CrSi (chromium monosilicide) (space group P2$_1$3), (001) surface plane, 6.8 Å thick by PBEsol (remark: doubtful) -> nearest-neighbor distance averaged over all atoms 2.307 Å, film thickness measured between the outermost atomic centers 5.411 Å, shortest interatomic contact 2.197 Å
In2PSb (space group R-3m), (11-20) surface, 4.0 Å film by PBE+D4 (remark: doubtful) -> DOS within ~0.2 eV of E$_F$ 0.281 states/eV per atom
WMoN(110) surface (space group I4$_1$md), 4.5 Å thick by PBE -> DOS within ~0.2 eV of E$_F$ 0.992 states/eV per atom
Li4NH (space group C2/c) by r2SCAN (remark: doubtful) -> unit-cell parameter a 6.833 Å, unit-cell parameter c 4.832 Å
B2 PdAl(110) surface (space group Pm$\bar{3}$m), 10.9 Å thick by PBE -> electron work function 4.80 eV
NiSi (nickel monosilicide), thin (001)-oriented layer, about 14 Å thick, with platinum in place of the outermost nickel by PBEsol -> calculated VBM–CBM gap 0.00 eV
Li$_2$ZrTeO$_6$ (space group R3), Cu$_\text{Li}$ (site 2 of 2), on 1 of 8 sublattice sites by HSEsol -> calculated widest band gap in the vicinity of the Fermi level 2.461 eV, calculated energy of the lowest unoccupied state relative to the highest occupied state 2.461 eV; vs experiment: undoped Li2ZrTeO6 (R3): band gap 4.06 eV
InGaTe$_2$ (space group P2/m), O$_\text{i}^{0}$, 24-atom host supercell, chemical potentials taken from the elemental phases by SevenNet-l3i5 (machine-learned potential) -> E$_{form}$ -1.24 eV